DFT results

Q: What does DFT-HSE06 give for ordered In<sub>1.5</sub>Al<sub>0.5</sub>O<sub>3</sub> (R-3, No. 148)?
A: The theoretical E<sub>g</sub> is 3.40 eV.

Q: What does DFT-HSE06 give for O<sub>5</sub>Pb<sub>3</sub>Ti (P2<sub>1</sub>/m, No. 11)?
A: The theoretical E<sub>g</sub> is 2.78 eV.

Task: estimate the DFT-r2SCAN result for the (0001) surface plane of InN<sub>3</sub>Sc<sub>4</sub> (P6<sub>3</sub>/mmc, No. 194) (remark: on the Sc side of (0001), nearest to Sc).
Answer: kinetic barrier to dissociative adsorption of H<sub>2</sub> gas with the r2SCAN meta-GGA 0.169 eV and energy of the H<sub>2</sub> dissociation transition state with the r2SCAN functional 0.17 eV

Task: estimate the the study of doping limits (r2SCAN, against HSE06's band edges) result for Cu<sub>2</sub>HgS<sub>3</sub>SeSn (Cm, No. 8).
Answer: n-type pinning energy below the CBM -0.135 eV and E<sub>F</sub> − E<sub>V</sub> at the p-type doping limit 0.19 eV

Q: What does DFT-r2SCAN give for C<sub>16</sub>Si<sub>15</sub>W (Cm, No. 8)?
A: The G-modulus is 176 GPa and the Young's modulus E is 418 GPa.

Task: estimate the DFT-HSE06 result for Bi2MgTiO6 (R3).
Answer: theoretical E<sub>g</sub> 4.16 eV

Q: What does r2SCAN+U+rVV10 give for the (113) surface of Mg4FeO5 (C2/m)?
A: The ionization potential (IP) is 3.70 eV.

Task: estimate the r2SCAN+D4 result for Ir$_{2}$Ac$_{4}$Cl (R-3m).
Answer: formation energy -1.10 eV atom⁻¹

Experiment gives As6Ir7Mg4 (Im-3m) a volume of 15.53 Å³/atom (diffraction).
Task: estimate the DFT-r2SCAN result for As<sub>6</sub>Ir<sub>7</sub>Mg<sub>4</sub> (Im-3m, No. 229).
Answer: mean atomic volume 15.7 Å^3/atom

Task: estimate the DFT-r2SCAN result for interstitial He in Nb3AlC2 (P63/mmc).
Answer: He–host binding energy for a single guest atom -3.56 eV, lattice volume expansion due to a single helium interstitial 7.2 Å^3 and difference in total cell magnetic moment (with minus without one interstitial He atom) 0.00 μB

Q: What does DFT-r2SCAN give for the (01-15) surface plane of IrMn<sub>3</sub>Zr<sub>2</sub> (R-3m, No. 166)?
A: The surface energy γ is 2.11 J/m2.

Q: What does DFT-r2SCAN give for OsRu (P-6m2, No. 187)?
A: The formation energy is -0.01 eV atom⁻¹.

Task: estimate the DFT-r2SCAN result for Fe2BeSi (I4/mmm).
Answer: mean atomic volume 9.9 Å^3/atom

Q: What does DFT-r2SCAN give for the (01-12) surface plane of C<sub>3</sub>Ta<sub>2</sub>Zr (P-3m1, No. 164)?
A: The surface energy γ is 1.73 J/m2.

Q: What does DFT-r2SCAN give for AuBe<sub>7</sub>S<sub>16</sub>Zn<sub>8</sub> (P1, No. 1) (remark: the magnetic order is undecided)?
A: The maximum on-site magnetic moment is 0.25 μB, the magnetic polarization J is 0.02 T and the energy of the lowest non-ferromagnetic order relative to the ferromagnetic state is -1 meV per magnetic atom.

Task: estimate the the study of a defect (r2SCAN, against HSE06's band edges, with one trapped carrier's self-interaction removed) result for In on Be's site in zinc-blende BeS (F-43m).
Answer: defect formation energy E<sub>f</sub> (E<sub>F</sub> at midgap, most favorable chemical potentials) 1.17 eV

Task: estimate the DFT-r2SCAN result for C<sub>2</sub>Ta<sub>3</sub> (Immm, No. 71).
Answer: crystallographic density D<sub>x</sub> 14.64 g cm⁻³, energy relative to competing phases 54 meV per atom, cohesive energy 8.48 eV atom⁻¹ and total density of states (TDOS) at E<sub>F</sub> 0.34 per eV per atom

Q: What does r2SCAN, against HSE06's band edges give for a tin-on-selenium substitution (Sn<sub>Se</sub>) in BeMgSe<sub>2</sub> (I-42d, No. 122)?
A: The depth of the donor charge transition level from the CBM is 2.27 eV, the acceptor energy level E<sub>A</sub> measured from the top of the valence band is 2.39 eV and the deepest defect level measured from the nearest band edge is 1.38 eV.

Q: What does DFT-r2SCAN give for HfSe (P4/nmm, No. 129)?
A: The formation energy is -1.18 eV atom⁻¹.

Q: What does DFT-r2SCAN give for an interstitial helium atom (He<sub>i</sub>) in C<sub>4</sub>NbZr<sub>3</sub> (R-3m, No. 166)?
A: The He–host binding energy for a single guest atom is -4.35 eV, the lattice volume expansion due to a single helium interstitial is 4.9 Å^3 and the difference in total cell magnetic moment (with minus without one interstitial He atom) is 0.00 μB.

Q: What does DFT-r2SCAN give for the (11-20) surface plane of AlOs<sub>3</sub>U<sub>2</sub> (R-3m, No. 166)?
A: The meta-GGA (r2SCAN) adsorption energy for *H is -0.97 eV, the meta-GGA (r2SCAN) adsorption energy for *S is -2.62 eV and the r²SCAN adsorption energy difference ΔE_H* − ΔE_S* is 1.65 eV.

Task: estimate the r2SCAN+rVV10 result for Al<sub>3</sub>CuP<sub>2</sub>Se<sub>2</sub> (P-4m2, No. 115).
Answer: mean atomic volume 20.9 Å^3/atom

Task: estimate the r2SCAN+U result for Cs<sub>2</sub>F<sub>7</sub>W (C2/c, No. 15) (remark: the magnetic order is undecided).
Answer: total magnetic moment per atom 0.10 μB per atom

Task: estimate the DFT-r2SCAN result for the (01-12) surface plane of AuBiO<sub>2</sub> (R-3m, No. 166).
Answer: ionization potential (IP) 4.60 eV

Q: What does DFT-r2SCAN give for a neutral N vacancy in ZnAl2SiN4 (I-42m) (N-rich)?
A: The energy of formation is 5.80 eV.

Task: estimate the r2SCAN+rVV10 result for AuO<sub>33</sub>Pb<sub>27</sub>Ti<sub>2</sub> (P1, No. 1) (remark: the magnetic order is undecided).
Answer: maximum on-site magnetic moment 0.35 μB, magnetic polarization J 0.01 T and energy of the lowest non-ferromagnetic order relative to the ferromagnetic state 0.0 meV per magnetic atom

Q: What does DFT-r2SCAN give for Bi<sub>2</sub>CaZn (I4/mmm, No. 139)?
A: The G-modulus is 18 GPa and the Young's modulus E is 47 GPa.

Q: What does r2SCAN+rVV10 give for NdSb<sub>3</sub>Se<sub>6</sub> (P2<sub>1</sub>/m, No. 11)?
A: The interchain binding energy is 648 meV/Å.

Q: What does DD-RSH-CAM give for magnesium orthoborate (Pnnm, No. 58)?
A: The theoretical minimum direct energy gap less the fundamental gap with the dielectric-dependent range-separated hybrid DD-RSH-CAM is 0.33 eV.

Q: What does r2SCAN+U give for β-nickel(II) pyrophosphate?
A: The bulk modulus B<sub>0</sub> is 150 GPa.

Task: estimate the DFT-r2SCAN result for the neutral indium vacancy (V<sub>In</sub>) in InMg<sub>2</sub>N (P6<sub>3</sub>/mmc, No. 194).
Answer: ΔM<sub>tot</sub> per vacancy 0.00 μB

Q: What does DFT-r2SCAN give for ordered Ge<sub>0.75</sub>Si<sub>0.25</sub> (P-4m2, No. 115)?
A: The formation energy is 0.01 eV atom⁻¹.